Simulation summary

| Formula | Space group | Functional | Volume per atom [Å³/atom] | observed |
|---|---|---|---|---|
| diamond cubic Sn | - | PET-OMAD-S (machine-learned potential) | 34.8 | volume = 34.19 Å³/atom (diffraction) |
| cubic Al4 Ni1 Rh3 | Im-3m | PET-OMAD-S (machine-learned potential) | 12.8 | - |
| cubic In1 W1 | Pm-3m | PW91 | 18.2 | - |
| hexagonal C1 Mo2 Si1 | P-6m2 | DFT-PBEsol | 12.3 | - |